DFT results

Formula, Space group, System, Theory, Result, experiment
La₃CAs, Pm3̄m, -, DFT-LDA, bulk modulus 72 GPa, -
ZrTiNSe, R3m, -, AM05, volume 14.1 Å³/atom, -
ScAuO₂, P6₃/mmc, -, PET-OMat-S (machine-learned potential), mean lattice thermal conductivity at 300 K 14.60 W/(m K); lattice thermal conductivity across the c axis at 300 K 11.82 W/(m K); lattice thermal conductivity along the c axis at 300 K 20.17 W/(m K); mean lattice thermal conductivity at 300 K with a single isotope of each element 14.61 W/(m K), -
MgYInCu, F4̄3m, -, HSE, density of states within about 0.2 eV of the Fermi level 0.298 states/eV per atom; mean Fermi velocity 8.626 10⁵ m/s, -
Co₂NiSi₃P₆, C2, -, r²SCAN, lattice constant a 11.80 Å; lattice constant b 4.969 Å; lattice constant c 7.306 Å; density 3.736 g/cm³; mean distance to the nearest neighbour 2.180 Å; β of the conventional cell 112.1 °, -
HfNbSi₂C₄, P3m1, -, r²SCAN, formation energy -0.12 eV/atom, -
Mg₂Cd₄TeSSe₄, C2/m, -, SevenNet-l3i5 (machine-learned potential), volume 23.3 Å³/atom, -
rock salt BaTe, -, (001) plane strained biaxially by -0.75%, WC, volume 41.5 Å³/atom, unstrained BaTe (Fm-3m): volume = 42.62 Å³/atom (diffraction)
ordered HfTe₀.₅Se₀.₅, Imma, -, rev-vdW-DF2, calculated band gap 0.00 eV, -
Mo₂IrNi, Pmmm, -, vdW-DF, volume 14.6 Å³/atom, -
CaAuSi, P4/nmm, -, r²SCAN, resistivity at 300 K 57.9 μΩ cm, -
InGaSSe, R3m, (0001) plane strained biaxially by -1%, HSE06+D3(BJ), calculated smallest direct gap 1.728 eV, -
Y₂Rh₂Cu, Immm, -, GGA-PBEsol, density of states within about 0.2 eV of the Fermi level 0.557 states/eV per atom; shear modulus (Hill average) 36.47 GPa; Young's modulus (Hill average) 99.40 GPa; Poisson's ratio (Hill average) 0.363; longitudinal speed of sound in a polycrystal 4.629 km/s; transverse speed of sound in a polycrystal 2.147 km/s, -
Ga2GeSe, I-42d, -, PET-MAD-S 1.6 (machine-learned potential), shear modulus (Hill average) 30.63 GPa; Young's modulus (Hill average) 78.67 GPa; elastic constant C11 86.81 GPa; elastic constant C12 48.97 GPa; elastic constant C13 45.22 GPa; elastic constant C33 94.10 GPa, -
Ag2SnSTe2, P3m1, -, GGA-PBEsol, volume 23.3 Å³/atom, -
Sc₃In₃ZrSe₈, R3̄m, -, HSEsol, calculated band gap 0.42 eV, -